GaSe (space group P-3m1) | vdW-DF-cx | ρ 5.04 g/cm^3 | energy above the convex hull of competing phases 5 meV per atom; vs lab value: GaSe (hexagonal, layered): density = 5.03 g/cm³
monoclinic SiTeSe (space group No. 14), carriers: electrons | HSE06 with spin-orbit coupling where it matters, at 300 K | conduction-band DOS effective mass from HSE06 1.73 m₀
cubic Sc3Al5O12 (space group No. 230) | DFT (r2SCAN) | fractional four-phonon contribution to the inverse lifetime of heat-carrying phonons at 300 K from Boltzmann transport theory at the r2SCAN level 5.0 %
tetragonal SrCuSF (space group No. 129) | hybrid DFT (HSE06) | calculated VBM–CBM gap 2.9 eV; vs lab value: band gap = 3.1 eV
TlAs2O6 (space group P-31m) | r2SCAN+rVV10 | E_f -1.2 eV per atom
CuAu-ordered InGaP2 (space group P-4m2), temperature: 300 | r2SCAN+rVV10 | lattice thermal conductivity along the c axis at 300 K (BTE, r2SCAN) 50.80 W m-1 K-1 | relative increase in κ_ph at T = 300 K with all elements monoisotopic (r²SCAN including dispersion forces) 3.7 %
bcc Ta | the bands' velocities (r2SCAN, with PBEsol's spin-orbit correction) | plasma frequency ω_p (r²SCAN, with any spin-orbit correction) 8.69 eV
Mg3Rh3In (space group R-3m) | DFT (r2SCAN) | majority-minus-minority spin polarisation of the current 0.00 % | minimum directional plasma frequency 3.93 eV | maximum plasma frequency over all directions 4.29 eV | ρλ product 18.7 10⁻¹⁶ Ω m² | ρ × λ (best axis) 17.9 10⁻¹⁶ Ω m² | ρλ along the worst axis 20.4 10⁻¹⁶ Ω m²
monoclinic Sc6C2O2N (space group No. 12), spin-orbit: if heavy | phonons alone in r2SCAN, at 300 K | intrinsic (phonon-limited) resistivity ρ_e-ph at T = 300 K (r²SCAN plus SOC correction, if any) 22.28 μΩ-cm | electron λ_mfp (300 K, r2SCAN, any SOC correction applied) 12.8 nm
MnFeAl4N6 (space group R3m) | DFT (r2SCAN) | chroma 4 | lightness index L* 57 | CIELAB red–green component 0.00 | b* value 4 | minimum plasma frequency over polarization directions 0.06 eV | ratio of the two largest principal plasma energies (smaller/larger) 0.37
trigonal GeSbTe (space group No. 164) | r2SCAN+rVV10 | cell volume per atom 29 Å³/atom
2H-NbSe2 (space group No. 194) | DFT (r2SCAN) | spectrally averaged (400–700 nm) volume-normalised absorption of a small nanosphere in water 7.6 μm² per μm³
(1 0 -1) monoclinic KTlGa2Te3 surface (space group No. 10) | r2SCAN+rVV10 | γ_surf 0.3 J m-2
hexagonal CaO2 (space group No. 187) | TASK | excess of the minimum direct energy gap over E_g (DFT, TASK functional) 1.06 eV
tetragonal SrRu2As2 (space group No. 139) | Meep, on r2SCAN | polarization extinction ratio (PER) of the wire grid at 365 nm 15.8 dB | TM transmittance of the wire-grid polarizer at 365 nm 64 %
monoclinic Cs3AsTe3 (space group No. 14) | hybrid DFT (HSE06) | calculated minimum direct band gap 1.72 eV
(1 1 2) tetragonal WOF4 surface (space group No. 87) | r2SCAN+U+rVV10 | γ_surf 0.1 J m-2
Mg2Cu6Si3 (space group Ibam), (001) surface | DFT (r2SCAN) (remark: perhaps lowered by a distortion) | γ_surf 0.9 J m-2
orthorhombic LiCd2 (space group No. 71) | DFT (r2SCAN) | ρ 6.74 g/cm^3 | energy above the convex hull of competing phases 12 meV per atom | cohesive energy per atom 1.45 eV per atom | density of states at the Fermi energy 0.26 per eV per atom
tetragonal Zn2AuGaTe4 (space group No. 121) | DFT (r2SCAN) | ρ 6.44 g/cm^3 | energy above the convex hull of competing phases 20 meV per atom | cohesive energy per atom 2.69 eV per atom
cubic CaMgPdSn (space group No. 216) | r2SCAN+rVV10 | ρ 5.92 g/cm^3 | energy above the convex hull of competing phases 227 meV per atom | cohesive energy per atom 3.50 eV per atom | density of states at the Fermi energy 0.21 per eV per atom
cubic CsAuGe2Cl6 (space group No. 205) | DFT (r2SCAN) | ρ 3.69 g/cm^3 | energy above the convex hull of competing phases -4 meV per atom | cohesive energy per atom 3.15 eV per atom
chalcopyrite LiGaTe2 | r2SCAN+rVV10 | bulk modulus B_0 32 GPa
spinel AgIn5S8, temperature: 600, bands: hse06, carriers: holes, doping: 19 | phonons at Γ and the response to a field (r2SCAN) | static permittivity entered in the AMSET transport calculation 13.1 | effective polar phonon energy 36 meV